Simulation summary

PBEsol predicts that HfTi3O8 [C222] (-3% biaxial strain in the (100) plane) has a calculated minimum direct energy gap of 2.132 eV. PBE gives a freestanding sheet of GeCrTe3 (+2% biaxial strain in its plane) an avg. NN distance r_NN of 2.629 Å, a thickness between the outermost atoms of 3.374 Å, a shortest Cr nearest-neighbour distance of 2.792 Å and a distance from chromium to the furthest atom in its first coordination sphere of 2.792 Å. PBE+D3(BJ)-ATM gives potassium chlorostannate (K2SnCl6) [Fm-3m] (at 1 GPa) a volume per atom of 26 Å³/atom. In experiments on K2SnCl6 (Fm-3m) at ambient pressure, the volume is 27.45 Å³/atom (diffraction). PBE predicts that NaPt3Al [P6/mmm] (+1% uniaxial strain along [0001]) has a volume per atom of 18 Å³/atom. LDA predicts that B2 ZrCu (-1.5% biaxial strain in the (001) plane) has an electronic density of states near the Fermi level (within about 0.2 eV) of 1.264 states/eV per atom, a Fermi-surface average of v_F of 3.262 10⁵ m/s and a mean biaxial stress (tension positive) of -0.549 GPa. PET-MAD-S 1.6 (machine-learned potential) gives ordered Si0.125Ge0.875 [P3m1] a bulk modulus B of 65 GPa. Stillinger-Weber (force field) gives wurtzite zinc monosulfide [P6_3mc] (+1.5% biaxial strain in the (10-10) plane) an elastic strain energy of 2.539 meV atom⁻¹ and a mean biaxial stress (tension positive) of 1.333 GPa. PBEsol gives CdSiCTe [P3m1] a volume per atom of 22 Å³/atom. PBE gives ordered Mg0.75Zn0.25O [P-43m] a volume per atom of 12 Å³/atom. PBE predicts that Sr2PtSO6 [I4/m] has a calculated minimum direct energy gap of 1.653 eV. SevenNet-0 (machine-learned potential) predicts that LuPrSn6 [P4/mmm] (-0.8% biaxial strain in the (001) plane) has an elastic strain energy of 0.282 meV atom⁻¹ and a mean biaxial stress (tension positive) of -0.183 GPa. PBEsol gives ordered TiW0.5Mo0.5Al6 [I4/mmm] (at 6 GPa) an electronic density of states near the Fermi level (within about 0.4 eV) of 0.323 states/eV per atom. PBEsol predicts that MgPb3ZnTe5 [Cm] has a ΔE_f of -0.4 eV atom⁻¹. LDA gives SbNbTe4 [P-6m2] an electronic density of states near the Fermi level (within about 0.2 eV) of 0.868 states/eV per atom. PBEsol predicts that B2NAs [R3m] (on the lattice of B2NP) has an electronic density of states near the Fermi level (within about 0.2 eV) of 0.065 states/eV per atom. rSCAN predicts that rock-salt scandium monocarbide has a calculated band gap of 0.0 eV. Experimentally, it has a band gap of 0 eV (a metal, no gap). HSE06@PBE gives Lu2CdSe4 [Fd-3m] a calculated minimum direct energy gap of 1.477 eV. LDA gives ordered Cd0.625Zn0.375S0.5Se0.5 [Cm] (remark: doubtful: it includes the strain energy of another functional's geometry) a ΔE_f of -0.6 eV atom⁻¹. GW (G₀W₀@PBE) gives cubic strontium titanium trioxide [Pm-3m] (at 12 GPa) a calculated band gap of 3.4 eV. In the lab, SrTiO3 (perovskite, Pm-3m) at ambient pressure shows a band gap of 3.25 eV (ellipsometry). PBEsol gives Sr2HfZrO6 [Pmna] a cell length a of 5.781 Å, a lattice parameter b of 8.118 Å, a lattice parameter c of 5.799 Å, a density ρ of 6.601 g/cc, an avg. NN distance r_NN of 2.160 Å and a minimum pair distance r_min around Zr sites of 2.082 Å. PBEsol gives Ni2GeSi [Pmc21] (-2.4% uniaxial strain along [100]) a distance from silicon to the furthest atom in its first coordination sphere of 2.733 Å and an average lateral strain of 1.137 %. HSE06@PBE gives cadmium dichloride (CdCl2) [R-3m] (+3% biaxial strain in the (0001) plane, other dimensions held) a calculated band gap of 4.5 eV. Measurements on unstrained CdCl2 (R-3m) find a band gap of 6.4 eV (single crystal, near-normal-incidence reflectance). vdW-DF-cx gives HfZrN [Cmmm] (+2% uniaxial strain along [010], other dimensions held) a calculated band gap of 0.0 eV. vdW-DF2 predicts that Ti3VB4 [Pm] has a ΔE_f of -0.7 eV atom⁻¹. PET-MAD-S 1.6 (machine-learned potential) gives YRh2Si2 [I4/mmm] (remark: without LO-TO splitting) a maximum zone-center phonon frequency (no LO-TO splitting) of 434 1/cm. PBEsol gives B2 FeCo [Pm-3m] a c12 of 177.7 GPa, a c44 of 143.6 GPa, a largest on-site spin moment of 2.714 Bohr magnetons, a ν (Hill average) of 0.301, a polycrystalline P-wave velocity of 6.317 km/s and a polycrystalline shear wave velocity of 3.370 km/s. When FeCo (Pm-3m) is measured, the ordered moment is 3.05 μB (ordered CsCl type, for Fe, approximate). PBEsol predicts that LuScSi2O7 [C2] (at 2 GPa) has a volume per atom of 12 Å³/atom. PBEsol predicts that PdCu7In4 [P-3m1] has a volume per atom of 15 Å³/atom. PBE gives Sc2V [P-6m2] an electronic density of states near the Fermi level (within about 0.2 eV) of 1.058 states/eV per atom, a Fermi-surface average of v_F of 2.638 10⁵ m/s, a near-E_F spin polarization of -45.09 % and a largest on-site spin moment of 0.999 Bohr magnetons. GLLB-SC gives SnGe3S4 [Pm] an orientationally averaged effective hole mass (harmonic average) of 0.508 mₑ. PBE gives TiTaNb5N7 [I4mm] (at 8 GPa) a volume per atom of 10 Å³/atom. PBE predicts that AuScSe2 [P3m1] (+2.4% biaxial strain in the (11-20) plane) (remark: doubtful: it relaxed to a cell whose proportions differ from the given one's by over 8%) has a min. optical phonon freq. at Γ (imag. as negative) of 56.02 1/cm.